DFT results

Calculations on In2AlTeI3 in P21 with r²SCAN+rVV10 yield a magnetic moment of 0.00 μ_B/atom.

With r2SCAN, we obtain for Pd<sub>9</sub>P (palladium phosphide) in #8 a magnetic moment of 0.00 μ_B/atom.

Calculations on NdPaN2Se in P2/m with r2SCAN (remark: 4f moments left out) yield a magnetic moment of 0.00 μ_B/atom.

Calculations on AgBiO2 in P21/m with r²SCAN+rVV10 yield a magnetic moment of 0.00 μ_B/atom.

With r2SCAN, we obtain for Pt6Sn2P in P-62m a magnetic moment of 0.00 μ_B/atom.

With r2SCAN, we obtain for Br2 Cs1 F1 in #99 a magnetic moment of 0.00 μ_B/atom.

With r2SCAN, we obtain for Co<sub>15</sub>Ir<sub>8</sub>B<sub>6</sub> (cobalt iridium boride) in #225 a magnetic moment of 0.98 μ_B/atom.

Calculations on CsLaTiO4 in Pnma with r2SCAN yield a magnetic moment of 0.00 μ_B/atom.

With r²SCAN+rVV10, we obtain for ordered In<sub>0.5</sub>Ga<sub>0.5</sub>OCl in #13 a magnetic moment of 0.00 μ_B/atom.

With r2SCAN, we obtain for Pr3Mg2Pd6 in Im-3m (remark: 4f moments left out) a magnetic moment of 0.05 μ_B/atom.

Calculations on As1 O5 Ta1 in #29 with r2SCAN yield a magnetic moment of 0.00 μ_B/atom.

Calculations on ThCr2Si2-type LaCo<sub>2</sub>Si<sub>2</sub> with r2SCAN yield a magnetic moment of 0.00 μ_B/atom.

With r2SCAN, we obtain for CsPt2P2 in I4/mmm a magnetic moment of 0.00 μ_B/atom.

Calculations on erbium palladium silicide (ErPd2Si2) in #139 with r2SCAN (remark: 4f moments left out) yield a magnetic moment of 0.00 μ_B/atom. Experimentally, it has a saturation moment per atom of 1.52 μB (single crystal, in a saturating field, along c, 1.8 K, vibrating-sample magnetometry at 120 kOe along the easy c axis).

With r2SCAN, we obtain for ordered YOI<sub>0.5</sub>Cl<sub>0.5</sub> in #160 a magnetic moment of 0.00 μ_B/atom.

With r2SCAN, we obtain for Pt2GaSn2 in P63/mmc a magnetic moment of 0.00 μ_B/atom.